nickel(II) bromide, sheet by PBE+D3(BJ) -> energy of formation -0.53 eV/atom
La6LuSc [Pmm2], 1 + 1 superlattice by DFT-r2SCAN -> energy of formation 0.05 eV/atom
ordered Cd0.5Zn0.5S [P3m1] by PET-MAD-S 1.6+D3(BJ) (machine-learned potential) -> energy of formation -0.92 eV/atom
Cs2HgPbF6 [P4/mmm], 1 + 1 superlattice by SevenNet-l3i5 (machine-learned potential) -> energy of formation -2.31 eV/atom
RbLaHf2O6 [Amm2] by SevenNet-0 (machine-learned potential) -> energy of formation -3.31 eV/atom
SnPbSTe [Pm], 2 + 2 superlattice by DFT-PBE -> energy of formation -0.36 eV/atom
AlAg [P4/nmm] by PET-OMAD-S (machine-learned potential) -> energy of formation -0.09 eV/atom
TiTaW [Imma] by PET-OMAD-S (machine-learned potential) -> energy of formation 0.00 eV/atom
HfTiZr2N4 [P2/m], 2 + 2 superlattice by optB86b-vdW (remark: doubtful: it includes the strain energy of another functional's geometry) -> energy of formation -1.95 eV/atom
tantalum disulfide, sheet by rev-vdW-DF2 -> energy of formation -1.10 eV/atom
α-cesium lead bromide by DFT-PBEsol -> energy of formation -1.40 eV/atom
TaWMo2As2P2 [Pmm2], 2 + 2 superlattice by DFT-PBE -> energy of formation -0.43 eV/atom
HfZrTi2Si4 [Pm], 1 + 1 superlattice by DFT-r2SCAN -> energy of formation -0.83 eV/atom
Zr2N [P42/mnm] by SevenNet-l3i5 (machine-learned potential) -> energy of formation -1.25 eV/atom
ordered In0.5Ga0.5Te, sheet by PBE+D3(BJ) -> energy of formation -0.20 eV/atom
KLaSb [Imm2] by DFT-PBE (remark: doubtful: it includes the strain energy of another functional's geometry) -> energy of formation -0.51 eV/atom
BaNiPdAs2 [P2/m], 2 + 2 superlattice by DFT-PBE -> energy of formation -0.70 eV/atom
Heusler Co2FeGe [Fm-3m] by PET-OMat-S (machine-learned potential) -> energy of formation -0.17 eV/atom; vs measured: formation enthalpy = -46.39 kJ/mol (powder, 298 K, high-temperature direct synthesis calorimetry)
GaScAs2 [R3m] by PET-OMAD-S+D3(BJ) (machine-learned potential) -> energy of formation -0.45 eV/atom
molybdenum tetraboride [Immm] by DFT-PBEsol -> energy of formation -0.21 eV/atom
CdHgSTe [P3m1] by PBEsol+D3 (remark: doubtful: it includes the strain energy of another functional's geometry) -> energy of formation -0.28 eV/atom
NbWS4 [P-6m2] by PBE+D3(BJ) -> energy of formation -1.06 eV/atom
Pd2CoNiSi4 [P4mm], 1 + 1 superlattice by DFT-PBEsol -> energy of formation -0.53 eV/atom
Ta2Nb4C3N3 [Pm], 1 + 1 superlattice by MACE-MPA-0 (machine-learned potential) -> energy of formation -0.63 eV/atom